- Pb2SnF6 (space group I4/mmm): r2SCAN+rVV10 total magnetic moment per atom 0.00 μB/atom
- Sn2TeBr2 (space group R-3m): HSE06+D3 V/N 32.0 Å3/atom
- HfNI (space group P21/m): hybrid DFT (HSE06) calculated energy band gap 3.02 eV
- Ba2ZnAs2 (space group Ibam): hybrid DFT (HSE06) calculated energy band gap 1.17 eV
- K2NaBAs2 (space group Immm): r2SCAN+rVV10 density 2.48 g cm⁻³, energy relative to competing phases 66 meV atom⁻¹, atomisation energy per atom 3.00 eV atom⁻¹
- antifluorite Mg2Sn (space group Fm-3m): DFT (r2SCAN) V/N 25.7 Å3/atom; vs measured: volume 25.80 Å³/atom (diffraction)
- CoSe2Cl2 (space group P2/m): HSE06+D3 maximum on-site magnetic moment 0.06 Bohr magnetons, saturation magnetization 0.03 T
- Y2H3 (space group P42/mcm): linear response in r2SCAN λ 0.40
- BaMg4Si2 (space group P42/mnm): DFT (r2SCAN) density 2.90 g cm⁻³, energy relative to competing phases 54 meV atom⁻¹, atomisation energy per atom 2.85 eV atom⁻¹, DOS at EF 0.35 per eV per atom
- SrCu2Si2 (space group I4/mmm), compare: mixture: RPBE volume V from the Hammer–Hansen–Nørskov functional (RPBE) 18.09 Å3/atom, RPBE formation energy -0.329 eV atom⁻¹; vs measured: volume 17.64 Å³/atom (diffraction)
- iodine monobromide (space group Cmcm): r2SCAN, of the electrons alone n_max − n_min 1.433, n 2.434
- PtBr2F (space group Immm): r2SCAN+rVV10 photon-energy span of the optically clear window above the lowest-lying plasmon mode 1.39 eV, spectral width of the hyperbolic region 1.33 eV, CIE 1976 a,b chroma 9, lightness index L* 72, CIELAB red–green component 7, b* value 6
- copper disulfide (space group Pnnm): DFT (r2SCAN) V/N 16.4 Å3/atom; vs measured: CuS2 (P21): volume 15.50 Å³/atom (293 K, diffraction)
- ZnSnSe2 (space group R3m): hybrid DFT (HSE06) calculated energy band gap 0.86 eV
- SrPd2H5 (space group I4/mmm): DFT (r2SCAN) V/N 10.2 Å3/atom
- tetragonal CsAuCl3 perovskite: r2SCAN+rVV10 E_f -1.32 eV atom⁻¹
- Li2PdSn (space group Fm-3m): DFT (r2SCAN) spectral width of the hyperbolic region 0.00 eV, CIE 1976 a,b chroma 8, lightness index L* 76, CIELAB red–green component 5, b* value -6, minimum plasma frequency over polarization directions 7.62 eV
- Ba3Br4Cl4 (space group C2/m): r2SCAN+rVV10 density 4.02 g cm⁻³, energy relative to competing phases 68 meV atom⁻¹, atomisation energy per atom 3.93 eV atom⁻¹
- LaAgSe2 (space group P21/c): DFT (r2SCAN) V/N 25.4 Å3/atom
- Y4SiAs3 (space group Pm-3m): DFT (r2SCAN) V/N 24.8 Å3/atom
- ZnInGaSe4 (space group I-4): DD-r2SCANH with spin-orbit coupling calculated energy band gap 2.13 eV
- magnesium hydride (space group R3): DFT (r2SCAN) highest piezoelectric coupling k² for thickness-longitudinal vibration 0.5 %, maximum longitudinal piezoelectric strain coefficient 3.1 pC/N, piezoelectric coefficient e33 along the direction of its maximum 0.16 C/m2, highest e31,f of a substrate-clamped film 0.18 C/m2, maximum piezoelectric voltage constant g33 44.4 mV m/N, max. harvester FoM e31,f²/ε 0.5 GPa
- CsZnAlF6 (space group Imma): DFT (r2SCAN) static dielectric constant 8.0
- Li2ZnGa (space group F-43m): DFT-PBEsol electron-phonon-coupling-weighted log-average phonon energy 18.8 meV, intrinsic London penetration depth 31 nm, ξ0 (clean limit) 11128 nm, λ⟨ω²⟩ 233 meV²
- Tl6UO12 (space group R-3): DFT (r2SCAN) V/N 14.2 Å3/atom
- ordered BiI0.5Br0.5 (space group C2/m): r2SCAN+rVV10 largest principal effective mass of holes 4.15 mₑ, splitting between the top two valence bands at the VBM 0.41 eV, smallest splitting between the lowest and next conduction bands near the conduction band minimum 0.43 eV, minimum VB1–VB2 splitting over states near the VBM 0.31 eV, mean effective mass m* of the heavier charge carrier 0.65 mₑ
- SrPb5Sn2 (space group I4/mmm), wavelength: 532, thickness: 10: DFT-PBEsol CIE 1976 a,b chroma 3, flat-surface solar absorptance 18 %, visible light transmission (VLT) at 10 nm film thickness 17 %, spectral width of the hyperbolic region 0.00 eV, reflectance difference between polarizations at 532 nm 1 points
- Mg8SiTe (space group P4mm): DFT (r2SCAN) E_f -0.02 eV atom⁻¹
- KInTe2 (space group I4/mcm): an optimally tuned hybrid with spin-orbit coupling calculated energy band gap 1.98 eV
- cesium oxide (space group P-3m1): HSE06+D3 V/N 31.1 Å3/atom; vs measured: Cs2O (R-3m): volume 33.10 Å³/atom (diffraction)
- tetragonal barium cyanamide: hybrid DFT (HSE06) calculated smallest valence-to-conduction band separation at the same k-point 4.03 eV
- NaAgNb2O6 (space group R3): an optimally tuned hybrid with spin-orbit coupling calculated energy band gap 4.72 eV